Computed values

Within r2SCAN meta-GGA, Ni₂MnMg₃ [Fd3̄m, cubic] is found to have a formation energy of -0.17 eV/atom.
the zinc-blende magnesium telluride(110) surface (slab: large) was studied in the study of adsorption in HSE06+D4 (starting from r²SCAN+rVV10's structures), where its adsorption energy of CO by HSE06+D4 equals -0.52 eV.
Sr2OS [P4/nmm] was studied in HSE06 hybrid DFT, where its theoretical band gap equals 3.75 eV.
Within r2SCAN meta-GGA, YMgAg [P-62m] is found to have a volume of 23.4 Å³/atom. As measured, it has a volume of 23.37 Å³/atom (diffraction).
Sc3SiN2 [P63/mmc] was studied in r2SCAN meta-GGA, where its shear modulus equals 114 GPa and its Young's modulus equals 275 GPa.
Within r²SCAN+rVV10, zinc-blende ZnS [F-43m] is found to have an electrons' distance to the next band at their edge of 4.14 eV, a holes' least distance to the next band, among the states near their edge of 0.00 eV, a hole mass in the lightest direction of 0.74 mₑ, a hole mass in the heaviest direction of 0.74 mₑ, a distance from the holes' edge to the other spin's of 0.00 eV and a holes' distance to the next band at their edge of 0.00 eV. Measurements on it find a hole mass of 0.59 m_e (zincblende, 300 K).
Within r2SCAN meta-GGA, neutral V_Cu in GaBe₂CuTe₄ [I4̄2m, tetragonal] (Cu-rich) is found to have a formation energy of 0.44 eV.
Within r²SCANh, Ta₈Mg₁₅SrN₂₄ [P1, triclinic] is found to have a theoretical band gap with spin-orbit coupling of 4.03 eV, a density of 5.76 g/cm³ and an energy above competing phases of 75 meV/atom.
ErSbO₄ [P1̄, triclinic] was studied in HSE06 hybrid DFT (remark: 4f levels left out), where its theoretical band gap equals 4.31 eV.
Pt₂Ag₃LiO₆ [C2/m, monoclinic] was studied in HSE06 hybrid DFT, where its net magnetic moment equals 0.00 μB/atom.
Ru₁₉Sc₅P₁₂ [P6̄2m, hexagonal] was studied in r2SCAN meta-GGA, where its bulk modulus equals 231 GPa.
Within r2SCAN meta-GGA, Pt₃DySi₂ [Imma, orthorhombic] (remark: 4f moments left out; the magnetic order is undecided) is found to have a net magnetic moment of 0.05 μB/atom.